{"compound": "antifluorite K₂S", "method": "PET-OMat-S (machine-learned potential)", "average lattice thermal conductivity at 300 K [W m⁻¹ K⁻¹]": 3.039, "isotopically pure lattice thermal conductivity κ_pure at 300 K, averaged over x, y and z [W m⁻¹ K⁻¹]": 3.059}
{"compound": "Na2Te", "space_group": "Fm-3m", "system": "-2.4% biaxial strain in the (001) plane", "method": "PET-OMat-S (machine-learned potential)", "average lattice thermal conductivity at 300 K [W m⁻¹ K⁻¹]": 3.525, "in-plane (⊥ c) lattice thermal conductivity at 300 K [W m⁻¹ K⁻¹]": 3.446, "κL,c(300 K) [W m⁻¹ K⁻¹]": 3.684, "isotopically pure lattice thermal conductivity κ_pure at 300 K, averaged over x, y and z [W m⁻¹ K⁻¹]": 3.560}
{"compound": "rhombohedral perovskite LaAlO₃", "system": "at 8 GPa", "method": "PET-MAD-S 1.6 (machine-learned potential)", "average lattice thermal conductivity at 300 K [W m⁻¹ K⁻¹]": 15.09, "in-plane (⊥ c) lattice thermal conductivity at 300 K [W m⁻¹ K⁻¹]": 14.67, "κL,c(300 K) [W m⁻¹ K⁻¹]": 15.91, "isotopically pure lattice thermal conductivity κ_pure at 300 K, averaged over x, y and z [W m⁻¹ K⁻¹]": 15.11, "measured": "LaAlO3 (R-3c) at ambient pressure: thermal conductivity = 9 W/(m K) (295 K), thermal conductivity = 11.5 W/(m K) (295 K, dc heated bar)"}
{"compound": "beta-ZrNCl", "system": "at 3 GPa", "method": "PET-OMat-S+D3(BJ) (machine-learned potential)", "average lattice thermal conductivity at 300 K [W m⁻¹ K⁻¹]": 14.45, "in-plane (⊥ c) lattice thermal conductivity at 300 K [W m⁻¹ K⁻¹]": 20.05, "κL,c(300 K) [W m⁻¹ K⁻¹]": 3.244, "isotopically pure lattice thermal conductivity κ_pure at 300 K, averaged over x, y and z [W m⁻¹ K⁻¹]": 15.41}